First-principles data

When CrFeCN in P3m1 (2 + 2 superlattice) is calculated with PBE, the mean density of states in a window of roughly ±0.4 eV centred on E_F is 0.752 states/eV per atom and the spin polarization ratio near the Fermi energy is -1.37 %.
When Pb2Sn2S2TeSe in No. 6 (SL with (m, n) = (3, 3)) is calculated with PBEsol, the ΔH_f is -0.44 eV/atom.
When PdNiTe2Se2 in No. 3 (SL with (m, n) = (2, 2)) is calculated with PET-OMat-S (machine-learned potential), the ΔH_f is -0.27 eV/atom.
When LaYLuAlO6 in R3 (2 + 2 superlattice) is calculated with r2SCAN, the ΔH_f is -3.57 eV/atom.
When a sheet of SiTe2 (two layers, parallel, Te over a deeper Te) is calculated with PBEsol, the WF is 4.82 eV.
When MnPtTeSe in No. 51 (SL with (m, n) = (1, 1)) is calculated with PBE (remark: not the ground state; doubtful: it includes the strain energy of another functional's geometry), the ΔH_f is -0.15 eV/atom.
We ran LAK on an ultrathin sheet of WS2 (parallel bilayer, S-on-W stacking) (remark: doubtful) and found that its conduction band minimum below the vacuum level is 3.88 eV.
When a sheet of PtSe2 is calculated with PBE+D3(BJ), the ΔH_f is -0.22 eV/atom.
We ran MACE-MPA-0 (machine-learned potential) on K2La2BiSb in No. 25 (SL with (m, n) = (2, 2)) and found that its G_VRH is 14.47 GPa and its aggregate Young's modulus Y (VRH) is 37.51 GPa.
When Ag2CuAuPd2Sn2 in No. 6 (SL with (m, n) = (2, 2)) is calculated with MACE-MPA-0 (machine-learned potential), the mean atomic volume is 17.5 A^3/atom.
We ran LDA on an ultrathin sheet of ZrS2 (180°-twisted bilayer, S-on-S stacking) and found that its conduction band minimum below the vacuum level is 5.75 eV.
When face-centered cubic Au is calculated with PBE, the mean atomic volume is 18.0 A^3/atom. As measured, it has a volume of 16.88 Å³/atom (293 K, diffraction).